DFT results

When Hg at the In position (Hg<sub>In</sub>) in trigonal ordered In<sub>0.25</sub>Ga<sub>0.75</sub>Se<sub>0.75</sub>S<sub>0.25</sub> [No. 156] (1/4 substitution) is calculated with PBE+D3(BJ), the ΔE<sub>sub</sub> is 1.33 eV. We ran r2SCAN meta-GGA on the (100) surface of tetragonal BVS<sub>4</sub> [No. 82] (slab thickness = 10.1 Å) and found that its VBM depth below vacuum is 5.40 eV. We ran HSE06 hybrid DFT on tetragonal RuHfSr2O6 [I4/m, tetragonal] and found that its largest local spin magnetic moment μ<sub>spin</sub> is 1.191 Bohr magnetons. When the (11-20) surface of trigonal Cr<sub>2</sub>NCl [No. 156] (slab thickness = 6.3 Å) is calculated with PET-OMat-S (machine-learned potential), the surface energy is 0.63 J m-2. We ran DFT (PBEsol) on the (100) surface of orthorhombic ordered Ga<sub>0.6</sub>Al<sub>0.4</sub>Sb [No. 44] (slab thickness = 8.7 Å) and found that its VBM depth below vacuum is 4.67 eV. When cubic Hf<sub>4</sub>CN<sub>3</sub> [No. 221] is calculated with r2SCAN meta-GGA, the mean density of states in a window of roughly ±0.4 eV centred on E<sub>F</sub> is 0.270 states/eV per atom. When a thin (100)-oriented layer of WGeSi (≈8 Å thick, Ge → Sn substitution at the outermost Ge sites) is calculated with DFT (PBE), the theoretical energy band gap is 0.00 eV. As measured, Nb2Se3 (P21/m) has a = 6.503, b = 3.434, c = 9.215 Å (diffraction, on the paper's own axes) and a density of 7.012 g/cm³ (Mo2S3 type, X-ray density, X-ray diffraction). When monoclinic Nb<sub>2</sub>Se<sub>3</sub> [No. 11] is calculated with DFT (PBE), the a-axis lattice constant is 6.641 Å, the cell parameter along the b axis is 3.441 Å, the lattice parameter c is 9.292 Å, the theoretical density is 6.817 g/cm3, the average distance from each atom to its closest neighbor is 2.587 Å and the angle β between the conventional lattice vectors a and c is 104.1 degrees. We ran MACE-MPA-0 (machine-learned potential) on the (100) surface of TiGeSi [Fdd2] (6.2 Å film) and found that its surface energy is 1.70 J m-2. When the (001) surface of tetragonal Na<sub>4</sub>OBr<sub>2</sub> [No. 139] (slab thickness = 14.5 Å) is calculated with SevenNet-l3i5 (machine-learned potential), the surface energy is 0.13 J m-2. We ran DFT-LDA on the (100) surface of orthorhombic Ga<sub>2</sub>BAsSb<sub>2</sub> [No. 44] (slab thickness = 4.0 Å) and found that its surface energy is 0.53 J m-2. We ran r2SCAN meta-GGA on the (001) surface of orthorhombic YSc<sub>2</sub>N<sub>3</sub> [No. 63] (slab thickness = 7.0 Å) and found that its surface energy is 1.16 J m-2.